Simulation summary

We ran HSE06 on cubic BaSrCrNbO6 (F-43m, #216) (ferromagnetic (001) planes stacked antiferromagnetically) and found that its magnetic moment is 0.0 μB per atom.
We ran rVV10 on orthorhombic C10H4F2O2S (Pnma, #62) (at a pressure of 1.5 GPa) and found that its volume is 10 Å³ per atom. As measured, C10H4F2O2S (Pnma) at ambient pressure has a volume of 11.22 Å³/atom (120 K, diffraction).
When Zr8Ir5RhMn2 (Cm) is calculated with PBEsol, the density is 11.18 g/cm³, the mean distance to the nearest neighbour is 2.681 Å, the lattice constant a is 10.81 Å, the lattice constant b is 8.818 Å, the lattice constant c is 8.015 Å and the β of the conventional cell is 132.2 °.
When trigonal ScBN2 (P3m1, #156) is calculated with HSEsol, the electron effective mass is 0.95 electron masses.
When Cr2Mn3Al (P4/mmm) is calculated with PBEsol, the volume is 11 Å³ per atom.
We ran r2SCAN on tetragonal HfZrAg (P4/nmm, #129) and found that its volume is 21 Å³ per atom.
We ran mBEEF on monoclinic Ba2HfBiO6 (C2/m, #12) and found that its density of states within about 0.4 eV of the Fermi level is 0.193 states/eV per atom.
We ran r2SCAN on trigonal HfTi3Si2C6 (P3m1, #156) (+2.4% strain along the [11-20] axis, no transverse cell relaxation) and found that its hole mass (harmonic mean over directions) is 2.485 m_e.
We ran PBEsol on tetragonal Sc4Zr2Al2SiC (I4/mmm, #139) (-3.6% strain along the [100] axis, no transverse cell relaxation) and found that its density of states within about 0.2 eV of the Fermi level is 0.464 states/eV per atom, its energy relative to the unstrained cell is 14.51 meV/atom and its uniaxial stress, positive in tension is -6.454 GPa.
When cubic MgLa3Ru (Pm-3m, #221) is calculated with r2SCAN, the density of states within about 0.2 eV of the Fermi level is 0.915 states/eV per atom.
We ran LDA+U on triclinic AgMnO2 (P-1, #2) and found that its largest spin moment on one atom is 3.651 μB.
When 2H-tantalum disulphide (P6_3/mmc, #194) ((0001) in-plane biaxial strain of +1%) is calculated with LDA, the density of states within about 0.2 eV of the Fermi level is 0.801 states/eV per atom, the energy relative to the unstrained cell is 2.995 meV/atom and the mean in-plane stress, positive in tension is 2.733 GPa.
We ran GAM on tetragonal Zr5Ni2Pt (P-4m2, #115) and found that its volume is 19 Å³ per atom.
When tetragonal Ti3Cr2C2N3 (I4mm, #107) is calculated with MS1, the magnetic moment is 0.5 μB per atom.
When tetragonal CoNi2Ga (P4/mmm, #123) (-3% biaxial strain in (001), no Poisson relaxation) is calculated with r2SCAN, the lowest optical phonon at the zone centre (negative if imaginary) is 186.4 cm⁻¹.
When orthorhombic CsNaBi2Ti4O12 (Amm2, #38) ((001) in-plane biaxial strain of -1%) is calculated with PBEsol, the energy relative to the unstrained cell is 1.481 meV/atom and the mean in-plane stress, positive in tension is -1.676 GPa.
We ran rVV10 on 2H-niobium(IV) telluride and found that its volume is 28 Å³ per atom. Experiment gives NbTe2 (C2/m) a volume of 26.20 Å³/atom (diffraction).
When tetragonal Cs3FeSe4 (I4/mmm, #139) is calculated with HSE06 (remark: not the ground state; doubtful: two programs disagree under PBEsol), the theoretical band gap is 0.6 eV.
We ran SevenNet-l3i5 (machine-learned potential) on cubic dimercury difluoride (HgF) (F-43m, #216) (remark: doubtful: it includes the strain energy of another functional's geometry) and found that its energy relative to the I4/mmm structure is 319.2 meV/atom.
We ran HSE06 on Ti2CoCu (P4/mmm) (on the lattice of Ti2CoAu) and found that its density of states within about 0.2 eV of the Fermi level is 0.441 states/eV per atom, its spin polarisation near the Fermi level is 36.94 % and its largest spin moment on one atom is 1.772 μB.
We ran PBEsol on hexagonal LaCuGe (P6_3/mmc, #194) and found that its density of states within about 0.2 eV of the Fermi level is 0.354 states/eV per atom.
When tetragonal Ba3LiMg4 (P4/mmm, #123) is calculated with PET-MAD-S 1.6 (machine-learned potential), the bulk modulus is 15 GPa.
We ran r2SCAN-L on tetragonal PdIn2Br4Cl2 (I4/mmm, #139) (uniaxially strained by -1.5% along [001]) and found that its energy relative to the unstrained cell is 0.543 meV/atom and its uniaxial stress, positive in tension is -0.272 GPa.
We ran PBEsol on rhombohedral Ba4BiO6 (R-3c, #167) and found that its theoretical band gap is 0.0 eV.
When rhombohedral Na2Mn3Cl8 (R-3m, #166) (up-up-down spin configuration) is calculated with B1WC, the magnetic moment is 0.4 μB per atom.
When W3Mo4 (I4/mmm) is calculated with EAM (force field), the volume is 16 Å³ per atom.
We ran HSE06 on orthorhombic ZnSiBiSb (I2_12_12_1, #24) and found that its theoretical band gap is 0.4 eV.
When Sr3SnHf2O9 (P4/mmm) (at 1.5 GPa) is calculated with PBEsol, the electron effective mass is 0.42 electron masses.
When rhombohedral Mg3CoO6 (R-3, #148) is calculated with PBEsol, the spin polarisation near the Fermi level is -74.18 % and the largest spin moment on one atom is 1.403 μB.
When tetragonal MoRu3Si2 (P4/mmm, #123) is calculated with optB88-vdW, the density of states within about 0.2 eV of the Fermi level is 0.447 states/eV per atom.
When cubic RuNiPtIn (F-43m, #216) is calculated with PBEsol, the density is 13.25 g/cm³, the mean distance to the nearest neighbour is 2.674 Å, the lattice constant a is 6.175 Å and the mean distance from the In site to its 8 nearest neighbours is 2.674 Å.
We ran LDA on VMn2Si (P4/mmm) (+1.5% biaxial strain in the (001) plane) and found that its density of states within about 0.2 eV of the Fermi level is 0.923 states/eV per atom, its mean Fermi velocity is 2.364 10⁵ m/s, its spin polarisation near the Fermi level is -26.87 % and its largest spin moment on one atom is 0.361 μB.